{"compound": "Cr2MoO6", "space_group": "P21212, no. 18", "method": "r²SCAN+U", "magnetic moment [μB per atom]": 0.67}
{"compound": "Ti4Ta7C7F2", "space_group": "P3m1, no. 156", "method": "r2SCAN", "formation energy [eV per atom]": -1.20}
{"compound": "CoGaAl2O6", "space_group": "R3, no. 146", "method": "r²SCAN+U", "energy above competing phases [meV/atom]": 29}
{"compound": "SrSn(010) slab", "space_group": "Cmcm, no. 63", "method": "PBE", "work function [eV]": 2.18}
{"compound": "NiI2", "space_group": "Pnma, no. 62", "method": "r²SCAN+rVV10", "computed least direct gap [eV]": 1.08, "experimental value": "NiI2 (P-3m1): band gap = 1.76 eV (film, 2 layers, 2 K, scanning tunnelling spectroscopy)"}
{"compound": "Rb2ZrF6", "space_group": "I4/m", "method": "PBE0", "computed least direct gap [eV]": 9.60, "density [g/cm³]": 2.93, "energy above competing phases [meV/atom]": 22}
{"compound": "NaSbO2", "space_group": "C2/c, no. 15", "method": "r²SCANh", "volume [Å³ per atom]": 15.4}
{"compound": "MnCr4VS8", "space_group": "P2/m", "method": "HSE06", "computed band gap [eV]": 2.10}
{"compound": "Cs2TaI7", "space_group": "Fm-3m", "method": "r²SCAN+rVV10", "formation energy [eV per atom]": -0.87}
{"compound": "KSrNb2O6", "space_group": "P4/mmm", "method": "r2SCAN", "computed band gap [eV]": 0.00}
{"compound": "CsBi2Br7", "space_group": "Pnma, no. 62", "method": "HSEsol", "formation energy [eV per atom]": -1.05}
{"compound": "Ta2Ir5Cu", "space_group": "P4/mmm, no. 123", "method": "PBE", "magnetic moment [μB per atom]": 0.00}